First-principles data

Crystal & Symmetry & System & Theory & Volume [Å³ per atom] & observed \\
\hline
monoclinic SiSe2 & C2, #5 & ε_biax = -2% in the (001) plane & PBEsol & 29.7 & unstrained SiSe2 (Ibam): volume = 28.28 Å³/atom (diffraction) \\